First-principles data

| Crystal | Space group | System | measured | Theory | Remark | Result |
|---|---|---|---|---|---|---|
| TeSe3O | P1, no. 1 | (001)-plane biaxial strain: +3%, cell clamped out of plane | - | DFT (PBEsol) | - | calculated E_g 1.09 eV |
| Al7Sb5As2 | R3m, no. 160 | -1% (0001) biaxial strain | - | TASK | - | orientationally averaged effective hole mass (harmonic average) 0.302 m_e |
| RhNi3Cu4 | I4/mmm | at 15 GPa | - | DFT (PBEsol) | - | volume 10.6 Å^3/atom |
| C8H8I4 | P21/c, no. 14 | cell parameters taken from C8H8Br4 | - | PBEsol+D3 | - | orientationally averaged effective hole mass (harmonic average) 1.086 m_e |
| Nb2AuAl | I4/mmm, no. 139 | - | - | r2SCAN meta-GGA | - | C13 128.7 GPa; C33 275.8 GPa; C44 112.6 GPa; Voigt-Reuss-Hill Poisson ratio ν_VRH 0.382 |
| GePb3 | Pmmn, no. 59 | - | - | HSE06 hybrid DFT | doubtful: it includes the strain energy of another functional's geometry | heat of formation 0.26 eV atom⁻¹ |
| InAl2B2BiSb4 | Imm2, no. 44 | shear strain of +1.5% between the [001] and [100] directions | - | r2SCAN meta-GGA | - | electronic density of states near the Fermi level (within about 0.2 eV) 0.065 states/eV per atom; strain-induced change in total energy 0.754 meV atom⁻¹; τ_shear 0.637 GPa |
| Co2SiGe | P21, no. 4 | cell parameters taken from Ru2SiGe | - | DFT (PBEsol) | - | electronic density of states near the Fermi level (within about 0.2 eV) 0.632 states/eV per atom; VRH shear modulus G 45.58 GPa; Young's modulus (Voigt–Reuss–Hill average) 100.0 GPa; Voigt-Reuss-Hill Poisson ratio ν_VRH 0.097; isotropic aggregate V_P 3.898 km/s; transverse wave speed c_T in a polycrystalline solid 2.603 km/s |
| AgSc4AlSe8 | P-42m, no. 111 | - | - | DFT (PBEsol) | - | volume 27.5 Å^3/atom |
| Rb4CuAgP2 | Cm | - | - | vdW-DF2 | doubtful: it includes the strain energy of another functional's geometry | relative energy vs. the C2/m ordering with 100% heteroatomic pairs 1.488 meV atom⁻¹ |
| NiGa2S4 | C2/m, no. 12 | (001)-plane biaxial strain: -4.5%, cell clamped out of plane | - | rev-vdW-DF2 | - | average nearest-neighbor distance 2.262 Å; minimum first-shell distance around Ga 2.232 Å; longest Ga–neighbour distance in the first coordination sphere 2.294 Å |
| RuCuP | F-43m, no. 216 | cell parameters taken from RuPtP | - | MS1 | - | electronic density of states near the Fermi level (within about 0.2 eV) 0.522 states/eV per atom; average band velocity magnitude at E_F 5.964 10⁵ m/s |
| Ta3Nb4C2N5 | R3m, no. 160 | at 4 GPa | - | TASK | - | electronic density of states near the Fermi level (within about 0.4 eV) 0.342 states/eV per atom |
| SnPb4Se5 | R-3m, no. 166 | -2.4% [1-100] uniaxial strain | - | GFN1-xTB (tight binding) | - | strain-induced change in total energy 2.619 meV atom⁻¹; tension-positive uniaxial stress -1.306 GPa |
| SmCo3B2 | P6/mmm, no. 191 | - | volume 11.29 Å³/atom (diffraction) | MACE-MPA-0 (machine-learned potential) | - | volume 11.0 Å^3/atom |
| La2TiZnSb2O2 | P-4m2, no. 115 | - | - | SevenNet-l3i5 (machine-learned potential) | - | incompressibility 62 GPa |
| Pb3SeTe2 | I4/mmm, no. 139 | - | - | WC | without LO-TO splitting | highest optical phonon frequency at Γ 118 cm-1 |
| C5H5ClIAs | P21/m, no. 11 | at 3 GPa | - | HSE06+D3(BJ) | doubtful | orientationally averaged effective hole mass (harmonic average) 2.028 m_e |
| Cu3BrI2 | Imm2, no. 44 | - | - | PET-OMat-S (machine-learned potential) | - | volume 26.3 Å^3/atom |
| Zr5PtFe4 | P4/mmm, no. 123 | alternating spin-up and spin-down (110) planes | - | r2SCAN meta-GGA | - | electronic density of states near the Fermi level (within about 0.4 eV) 0.680 states/eV per atom; largest local spin magnetic moment μ_spin 1.106 μB |
| YZrSbO6 | P-31c, no. 163 | - | - | HSE06 hybrid DFT | - | heat of formation -2.83 eV atom⁻¹ |
| Mg2SnSe4 | Cmc21, no. 36 | - | - | MVS | - | orientationally averaged effective hole mass (harmonic average) 0.716 m_e |
| HfZrSTeSe2 | Pm, no. 6 | (100)-plane biaxial strain: -2.25%, cell clamped out of plane | - | r2SCAN+D3(BJ) | - | electronic density of states near the Fermi level (within about 0.2 eV) 0.094 states/eV per atom; strain-induced change in total energy 12.01 meV atom⁻¹; ⟨σ_∥⟩ (tension positive) -3.206 GPa |
| tetragonal AgInS2 | - | -0.5% [110] uniaxial strain | unstrained AgInS2 (I-42d): volume 24.16 Å³/atom (diffraction) | DFT (PBEsol) | - | volume 23.8 Å^3/atom |